Calculated properties

| compound | symmetry | system | functional | result | measured |
|---|---|---|---|---|---|
| EuAuP | I-4m2 | - | GGA-PBEsol | density of states within about 0.2 eV of the Fermi level 1.877 states/eV per atom; spin polarisation near the Fermi level 88.02 %; shear modulus (Hill average) 35.78 GPa; Young's modulus (Hill average) 94.16 GPa; elastic constant C11 128.1 GPa; elastic constant C12 48.64 GPa | - |
| BeZn3Se4 | I-42m | - | PET-MAD-S 1.6 (machine-learned potential) | shear modulus (Hill average) 34.95 GPa; Young's modulus (Hill average) 88.67 GPa; elastic constant C11 94.40 GPa; elastic constant C12 48.12 GPa; elastic constant C13 48.77 GPa; elastic constant C33 93.97 GPa | - |
| HgCN2 | P21/c | at 4 GPa | r²SCAN+rVV10 | volume 13.7 Å³/atom | HgCN2 (P21/c) at ambient pressure: volume 15.25 Å³/atom (diffraction) |
| YLu2TaO7 | Cmcm | +1.5% (001) biaxial strain | SevenNet-0 (machine-learned potential) | energy relative to the unstrained cell 5.026 meV/atom; mean in-plane stress, positive in tension 4.080 GPa | - |